Computed values

formula  space group  system  measured  method  calculated bandgap [eV]
TiNbSi₄  #38  -  -  RPBE  0.00
palladium diarsenide  #139  isolated sheet, 5 layers thick  -  rev-vdW-DF2  0.00
monoclinic aluminum niobate  -  (100) surface plane, 5.8 Å slab  -  GGA-PBE  3.71
hexagonal molybdenum ditelluride  -  isolated sheet, 1 ML  MoTe2 (P63/mmc): optical gap = 1.1 eV (nanostructure, 1 layer, absorption spectrum)  HSE06@PBE  1.64
GeSiO₄  #20  -  -  PBE0  7.10
Pd₂GeSi  #31  (100) surface plane, 3.5 Å slab  -  r²SCAN  0.00
rock salt lead telluride  #225  (001) surface plane, 9.7 Å slab  bulk PbTe (Fm-3m): band gap = 0.31 eV (direct)  HSE  1.19
CdMg₃O₄  #6  -  -  HSE06@PBE  3.25
zinc tungstate  #13  (001) surface plane, 5.0 Å slab  -  HSE06@PBE  5.74
Hf₃ZrS₄Se₄  #156  -  -  HSE06@PBE  1.32
pyrochlore lanthanum dititanate  #227  -  La2Ti2O7 (monoclinic perovskite, P21): band gap = 3.8 eV  rSCAN  3.42
InAl2N2As  P3m1  -  -  DFT-LDA  0.00
Cs₄CdAsP  #160  (11-20) surface plane, 9.3 Å slab  -  HSE06@PBE  0.87
Hg₄CdSeTe₄  #160  (11-20) surface plane, 9.1 Å slab  -  PBE+D3(BJ)  0.73
orthorhombic GeS  Pnma  -  band gap = 1.6 eV  PBE0@PBE  2.34
BaCdSbF  #129  (100) surface plane, 7.0 Å slab  -  HSE06@PBE  0.93